DFT results

Task: estimate the PET-MAD-S 1.6 (machine-learned potential) result for Hf₄ZrN₅ [R3̄m].
Answer: volume 11.7 Å³ per atom

Q: What does rev-vdW-DF2 give for SnGe₄STe₄ [R3m] (+1% strain applied along the [112̄0] axis)?
A: The conduction-band effective mass is 0.25 m_0.

Q: What does DFT-PBEsol give for Ga₆PAs₅ [P3m1] (-2.4% isotropic strain within the (101̄0) plane)?
A: The theoretical band-gap energy is 0.35 eV.

Task: estimate the PBE+D3(BJ) result for Li2Ag3In3 [Cm] (+3% biaxial strain in the (001) plane).
Answer: volume 19.0 Å³ per atom

Task: estimate the DFT-PBEsol result for InAl3PAs3 [Pm] (-2.4% uniaxial strain along [001]).
Answer: unit cell dimension a 6.657 Å, b 4.077 Å, c 6.830 Å, ρ 4.045 g/cm^3, ⟨d_NN⟩ 2.434 Å and shortest Al–neighbor distance in the first coordination shell 2.388 Å

Task: estimate the DFT-PBEsol result for ScCd₂SbO₆ [Fm3̄m].
Answer: volume 12.5 Å³ per atom

Task: estimate the DFT-PBEsol result for WMo2Si6 [C222] (+1% biaxial strain in the (010) plane).
Answer: volume 13.4 Å³ per atom

Task: estimate the DFT (r2SCAN) result for Al2PSb [P3m1].
Answer: wavenumber of the lowest-lying optical phonon at the Brillouin zone centre (negative if imaginary) 76.17 cm^-1

Q: What does DFT-PBEsol give for AgCrS₂ [R3̄m]?
A: The volume is 18.5 Å³ per atom.
Measurements on AgCrS2 (R3m) find a volume of 17.93 Å³/atom (4 K, diffraction).

Task: estimate the DFT-PBEsol result for HfZrTi₂O₈ [Pm].
Answer: theoretical smallest direct gap 3.436 eV

Q: What does DFT-PBE give for WMoN₂ [Pmm2]?
A: The wavenumber of the lowest-lying optical phonon at the Brillouin zone centre (negative if imaginary) is 97.48 cm^-1.

Q: What does DFT-PBEsol give for Si₂CO₆ [C222]?
A: The conduction-band effective mass is 0.54 m_0.

Q: What does hybrid DFT (HSE06) give for a sheet of In3GaSe3S (+1.5% biaxial strain in its plane)?
A: The electron affinity is 4.37 eV.

Task: estimate the DFT-PBE result for spinel Hf₃N₄ (remark: doubtful).
Answer: static ε_r 52.5
In the lab, Hf3N4 (amorphous) shows a static permittivity of 30 (film, grown by atomic layer deposition).

Q: What does DFT-PBEsol give for YP [P6₃/mmc]?
A: The density of states within about 0.2 eV of the Fermi energy is 0.049 states/eV per atom, the G_Hill is 18.36 GPa, the E_Hill is 50.67 GPa, the total energy with respect to the NaCl-type structure is 293.3 meV atom⁻¹ and the Poisson's ratio from the Hill-averaged bulk and shear moduli is 0.380.

Q: What does PET-MAD-S 1.6 (machine-learned potential) give for zinc-blende SiC (remark: doubtful: it includes the strain energy of another functional's geometry)?
A: The ΔH_f is -0.34 eV atom⁻¹.
In the lab, it shows a formation enthalpy of -65.3 kJ/mol (β, cubic, 298 K).